Computed values

## lithium iron arsenide (LiFeAs) (space group P4/nmm, tetragonal)
PW91 results
density of states within about 0.4 eV of the Fermi level: 0.604 states/eV per atom
spin polarisation near the Fermi level: -29.21 %
largest spin moment on one atom: 0.346 μB

## Na₂TaNbO₆ (space group R3, rhombohedral)
GGA-PBE results
mean electron effective mass: 0.72 m_e

## ScTaC2 (space group R-3m)
GGA-PBE results
density of states within about 0.2 eV of the Fermi level: 0.146 states/eV per atom

## Nb4CN3 (space group Cm), neutral Nb vacancy (next to 3 C and 3 N), 24-atom cell
RPBE results
density of states within about 0.4 eV of the Fermi level: 0.340 states/eV per atom

## SnSiO₄ (space group P2₁, monoclinic)
r2SCAN+D3(BJ) results
remark: doubtful: it includes the strain energy of another functional's geometry
formation energy: -2.18 eV/atom

## B4N3As (space group Pmm2), Ge substituting for B (next to 4 N), 12.5% Ge
GGA-PBEsol results
density of states within about 0.4 eV of the Fermi level: 0.161 states/eV per atom

## KNi₂Se₂ (space group I4/mmm, tetragonal), (101) surface, 11.1 Å thick
r²SCAN results
surface energy: 0.41 J/m2

## TiVSi₄ (space group P2/c, monoclinic), (001) surface, 8.1 Å thick
GGA-PBE results
surface energy: 2.29 J/m2

## copper gallium disulfide (CuGaS₂) (space group P4/mmm, tetragonal)
GGA-PBEsol results
volume: 15.4 Å³/atom
expt.: CuGaS2 (I-42d): volume = 18.72 Å³/atom (diffraction)

## fcc cobalt metal, (001) surface, 12.1 Å thick
GGA-PBEsol results
calculated band gap: 0.00 eV
expt.: bulk Co (A1, Fm-3m): band gap = 0 eV (metallic, no gap)

## wurtzite gallium(III) nitride (space group P6₃mc, hexagonal), substitutional manganese on the gallium site, 1/18 substitution
GGA-PBEsol results
remark: doubtful
net spin moment of the cell: 4 μB

## Si₃GeO₈ (space group C2, monoclinic), neutral germanium antisite on the silicon site (site 1 of 2), 24-atom simulation cell
HSE06@PBE results
calculated widest gap near the Fermi level: 6.471 eV
calculated gap between filled and empty levels: 6.471 eV

## Os (space group P63/mmc), neutral Os vacancy, 36-atom cell, from the pure elements
GGA-PBE results
formation energy: 3.06 eV

## MgHg₂Zn₃O₆ (space group C2, monoclinic), (100) surface, 10.1 Å thick
GGA-PBEsol results
ionization energy: 5.89 eV

## HfPtS2Se2 (space group Pm), sheet, 1 layer
r2SCAN+D3(BJ) results
hole mass (harmonic mean over directions): 0.351 m_e

## InI (space group Cmcm), sheet, 3 layers
r2SCAN+rVV10 results
electron affinity: 3.16 eV